Computed values

r²SCAN run on L12 TiZn3 finished: average volume per atom = 14.6 Å^3/atom; vs measured: volume 15.20 Å³/atom (diffraction)
r2SCAN+rVV10 run on YAg3Te3 in No. 148 finished: average volume per atom = 27.2 Å^3/atom
r²SCAN run on AgB3O5 in Pna21 finished: average volume per atom = 9.3 Å^3/atom
r²SCAN run on Ta2GaB in No. 194 finished: average volume per atom = 14.8 Å^3/atom